Simulation summary

compound & space group & system & lab value & theory & remark & highest Γ-point phonon frequency [cm-1] \\
\hline
monoclinic TaScCl8 & P2 & +2% biaxial (001) strain at constant perpendicular cell length & - & PBE+D3(BJ) & without LO-TO splitting & 404 \\
Sc3BPb & Pm-3m & - & - & PET-MAD-S 1.6 (machine-learned potential) & without LO-TO splitting & 479 \\
SiGe & P-6m2 & +1.6% uniaxial strain along [11-20] & Si0.5Ge0.5 (diamond-type random alloy, Fd-3m): highest zone-centre phonon 490 cm⁻¹ (film, 300 K, Raman scattering) & Tersoff (force field) & without LO-TO splitting & 503 \\
tetragonal NbP & I41md & at p = 6 GPa & NbP (I41md) at ambient pressure: highest zone-centre phonon 391 cm⁻¹ (single crystal, Raman at room temperature) & optB88-vdW & without LO-TO splitting & 398 \\
monoclinic SnSi5Ge6 & C2 & - & - & PBE & without LO-TO splitting & 390 \\
tetragonal Al2AsN & P4/mmm & -1.5% uniaxial deformation along [100] & - & PBE+D3(BJ) & without LO-TO splitting & 484 \\
trigonal Hg3S2Se & P3m1 & - & - & PET-OMAD-S (machine-learned potential) & without LO-TO splitting & 269 \\
hexagonal Y2MgTe4 & P-6m2 & biaxially strained by +2% in the (0001) plane & - & MACE-MPA-0 (machine-learned potential) & without LO-TO splitting & 261 \\